First-principles data

With PW91, we obtain for a freestanding sheet of bismuth telluride Bi2Te3 (strained +2% along both in-plane axes) a theoretical smallest direct gap of 1.174 eV.

With DFT-PBEsol, we obtain for ordered PbHf0.5Ti0.5O3 in P4/mmm, No. 123 (under an applied pressure of 20 GPa) a change in volume of -8.557 %.

Calculations on Nb3Ga2 in P4/mbm with DFT-PBEsol yield a volume of 16.4 Å³/atom. Experiment gives Nb3Ga2 (P4/mbm) a volume of 16.77 Å³/atom (diffraction).

With PET-OMat-S (machine-learned potential), we obtain for ordered Sc0.5In0.25Al0.25N in C2/m, No. 12 a shear modulus (Hill average) of 111.6 GPa, a Young's modulus (Hill average) of 280.6 GPa, a Poisson's ratio (Hill average) of 0.257, a longitudinal speed of sound in a polycrystal of 7.985 km/s, a transverse speed of sound in a polycrystal of 4.564 km/s and an elastic Debye temperature of 675.9 K.